{"formula": "CsCl-type PdCu", "xc": "r²SCAN", "volume [Å³ per atom]": 13, "experiment": "volume = 13.34 Å³/atom (diffraction)"}
{"formula": "Ta2RuPtAlSb", "sg": "R3m", "xc": "r²SCAN", "volume [Å³ per atom]": 19}